wurtzite MgTe (P63mc), +3% uniaxial strain along [1-100]
functional: PBEsol
volume: 33.7 Å³/atom
measured: unstrained MgTe (P63mc): volume = 33.00 Å³/atom (diffraction)

calcium tin zinc oxide (CaSn2ZnO4) (P4mm, no. 99), external pressure of 2 GPa
functional: rVV10
volume: 15.2 Å³/atom

zinc niobium selenide (ZnNb2Se6) (P42/mnm, no. 136)
functional: PBE
volume: 23.9 Å³/atom

Mn2SbO5 (P-1)
functional: PBE+U
volume: 13.4 Å³/atom

Co7GeSi (P3m1, no. 156)
functional: PBE
volume: 11.1 Å³/atom

Pt (Fm-3m, no. 225)
functional: GFN1-xTB (tight binding)
volume: 17.3 Å³/atom
measured: volume = 15.09 Å³/atom (diffraction)

sodium lanthanum titanium oxide (NaLaTi2O6) (Amm2, no. 38)
functional: PBE
volume: 12.0 Å³/atom

1T-HfS2 (P-3m1)
functional: PBE+D3(BJ)
volume: 21.5 Å³/atom

rock-salt NTa
functional: revPBE
volume: 10.9 Å³/atom
measured: NTa (P6/mmm): volume = 11.31 Å³/atom (diffraction)

hafnium tantalum carbide (Hf5TaC4) (P-3m1, no. 164)
functional: PBEsol
volume: 14.5 Å³/atom

ordered Hf0.5Ti0.5O2 (Pmmn, no. 59), external pressure of 8 GPa
functional: SevenNet-0 (machine-learned potential)
volume: 10.2 Å³/atom

scandium yttrium nitride (ScYN2) (P4/mmm, no. 123)
functional: PET-MAD-S 1.6 (machine-learned potential)
volume: 13.1 Å³/atom

lanthanum lutetium aluminum oxide (La2LuAl3O9) (Cmmm, no. 65), external pressure of 7.5 GPa
functional: PET-MAD-S 1.6 (machine-learned potential)
volume: 10.1 Å³/atom

ordered Sr0.5Ca0.5CO3 (Pmc21, no. 26), +0.75% equibiaxial strain in (001)
functional: CHGNet 0.3.0 (machine-learned potential)
volume: 12.9 Å³/atom
measured: unstrained Sr0.5Ca0.5CO3 (Pmc21): volume = 12.24 Å³/atom (diffraction)

SrSnTi2Se6 (P4/mmm)
functional: PBE
volume: 25.2 Å³/atom

copper gallium chromium selenide (CuGaCr2Se6) (R3, no. 146), +1% strain applied along the [0001] axis
functional: PBEsol
volume: 19.4 Å³/atom